We ran GGA-PBEsol on a 2D form of ordered GeAs0.5P0.5 and found that its theoretical band gap is 1.45 eV.
We ran rSCAN on ordered In0.5Ga0.5Se (P63mc) and found that its theoretical band gap is 0.81 eV.
When In2BPAs2 (I-4m2) is calculated with GGA-PBE, the theoretical band gap is 0.00 eV.
We ran GGA-PBE on the (001) surface of Al2Si2O7 (C2/c) (8.8 Å film) and found that its theoretical band gap is 4.77 eV.
When the (11-20) surface of FeNi (P-6m2) (7.6 Å film) is calculated with vdW-DF-C09, the theoretical band gap is 0.00 eV.
When lead selenide (PbSe) (Cmcm) is calculated with DFT-LDA, the theoretical band gap is 0.61 eV. Experimentally, PbSe (cubic, Fm-3m) has a band gap of 0.28 eV (298 K).
We ran optB88-vdW on lithium carbide (LiC) (Immm) and found that its theoretical band gap is 3.54 eV.
We ran GGA-PBEsol on lanthanum silicide (La3Si2) (P4/mbm) and found that its theoretical band gap is 0.00 eV.
We ran GGA-PBE on the (11-20) surface of AlBN2 (P3m1) (7.1 Å film) and found that its theoretical band gap is 2.09 eV.
When the (100) surface plane of potassium mercury oxide (K2HgO2) (I4/mmm) (7.8-Å-thick slab) is calculated with HSE06@PBE, the theoretical band gap is 2.75 eV.
When the (110) surface of rock-salt ScN (Fm-3m) (12.7 Å film) is calculated with GGA-PBEsol (remark: doubtful: the gap is so narrow that the bands may be crossed or inverted), the theoretical band gap is 0.06 eV. Experiment gives bulk ScN (Fm-3m) a band gap of 0.9 eV.
When the (001) surface of YNbO4 (P2/c) (13.1 Å film) is calculated with HSE, the theoretical band gap is 4.92 eV. In the lab, bulk YNbO4 (C2/c) shows a band gap of 4.4 eV (transmittance).
We ran rSCAN on CuPt-ordered InP0.5As0.5(11-20) surface (8.4-Å-thick slab) and found that its theoretical band gap is 1.34 eV.
When a 2D form of tin platinum sulfide (SnPtS4) (C2/m) (2-layer) is calculated with GGA-PBE, the theoretical band gap is 1.08 eV.
When ordered GaAs0.5Sb0.5 (P3m1) is calculated with HSE06+D4, the theoretical band gap is 0.00 eV. Experimentally, GaAs0.5Sb0.5 (alloy, F-43m) has a band gap of 0.81 eV.
When ordered W0.5Mo0.5STe (Cm) is calculated with r²SCAN+D3(BJ), the theoretical band gap is 0.67 eV.
When a sheet of GeSSe (P3m1) (3 layers) is calculated with HSE (remark: doubtful: the step to a band edge, which was taken from another method's bands, may not hold here), the theoretical band gap is 0.45 eV.
We ran HSE06@PBE on the (110) surface of zinc-blende GaN (F-43m) (9.5 Å film) and found that its theoretical band gap is 2.83 eV. As measured, bulk GaN (zincblende, F-43m) has a band gap of 3.3 eV (0 K).
We ran GGA-PBEsol on the (111) surface plane of W-Ni compound W3Ni (Pm-3m) (4.5-Å-thick slab) and found that its theoretical band gap is 0.00 eV.
We ran HSE06@PBE on GaAl4As5 (Imm2) and found that its theoretical band gap is 2.10 eV.
We ran HSE on the (11-20) surface of Zn4S3Se (P3m1) (7.7 Å film) and found that its theoretical band gap is 3.66 eV.
We ran rev-vdW-DF2 on lead bromide (PbBr2) (Cmce) and found that its theoretical band gap is 2.39 eV. Measurements on PbBr2 (Pnma) find an optical gap of 3.97 eV (8 K, polarized reflectance).
When the (10-10) surface plane of cesium niobium aluminum carbide (Cs3NbAl2C3) (P-62m) (5.4-Å-thick slab) is calculated with optB88-vdW, the theoretical band gap is 0.00 eV.
When a 2D form of indium sulfide (InS) (R3m) (1 layer thick) is calculated with HSE06@PBE, the theoretical band gap is 2.64 eV. Measurements on bulk InS (Pnnm) find a band gap of 1.9 eV (single crystal, 300 K, optical measurements).